According to B3LYP, triclinic Mo₁₀Ag₆O₃₃ in P-1 (remark: it relaxed far from the starting structure) has an electronic permittivity of 3.80.
According to LAK, triclinic Ba₆Al₄B₁₄O₃₃ in P-1 has a lattice constant a of 7.052 Å, a lattice constant b of 13.981 Å, a lattice constant c of 14.831 Å, a cell angle α of 86.70 degrees, a cell angle β of 88.91 degrees and a cell angle γ of 83.50 degrees.
According to LDA, beta-manganese sulfide has a volume of 14.4 Å³/atom. In experiments on MnS (F-43m), the volume is 21.95 Å³/atom (diffraction).
According to RPA, rocksalt sodium fluoride in Fm-3m (on the r2SCAN structure) has a bulk modulus of 53 GPa. Experimentally, it has a bulk modulus of 46.5 GPa (rocksalt, 293 K).
At the PBE+U level, spinel mercury chromium sulfide shows a lattice constant a of 10.410 Å. When HgCr2S4 (Fd-3m) is measured, a = 10.206 Å (spinel).
According to DD-r2SCANH, orthorhombic holmium cobaltite (on the r2SCAN+U structure) (remark: 4f levels left out) has a theoretical least direct gap of 2.85 eV.
According to revTPSS, cubic rhenium monosilicide (ReSi) in P2₁3 has an energy of formation of -0.39 eV/atom. Experiment gives ReSi (P213) a formation enthalpy of -42.6 kJ/mol (298 K).
According to PBE0, nichromite (nickel chromite) has a spin moment of Ni of 1.68 μB and a spin moment of Cr of 2.44 μB. Experimentally, NiCr2O4 (Fddd) has an ordered moment of 1.83 μB (for Ni, 2 K, neutron powder diffraction) and an ordered moment of 1.49 μB (for Cr, 2 K, neutron powder diffraction).
According to RPBE, cristobalite-type boron phosphate has a volume of 11.4 Å³/atom. Experimentally, it has a volume of 10.38 Å³/atom (diffraction).
At the r2SCAN level, orthorhombic strontium azide (Sr(N₃)₂) in Fddd (on the r2SCAN+rVV10 structure) shows an electronic permittivity of 2.89.
According to HSE06, hexagonal TiBaSi₃O₉ in P-6c2 has a bulk modulus of 119 GPa. When it is measured, the bulk modulus is 117.9 GPa (benitoite, low-pressure hexagonal, single crystal, single-crystal X-ray diffraction compression).
According to revPBE+D3, cubic barium yttrium tantalate (Ba₂YTaO₆) in Fm-3m (remark: of the electrons alone, at long wavelengths) has a refractive index of 2.14 and a birefringence of 0.000.
At the r2SCAN level, hexagonal iridium trisilicide (IrSi₃) in P6₃mc shows an energy of formation of 0.09 eV/atom.
At the r2SCAN level, rhombohedral chromium(III) fluoride (CrF₃) in R-3c shows a volume of 11.8 Å³/atom.
At the RPBE level, rhombohedral cobalt titanate (CoTiO₃) in R-3 (remark: the highest polar mode's) shows a TO phonon at Γ of 621 cm⁻¹.
According to PBE0, SrAl2O4 in P21 (on the r2SCAN structure) has a theoretical band gap of 6.69 eV. In the lab, it shows an optical gap of 6.5 eV (onset of fundamental absorption in VUV spectra).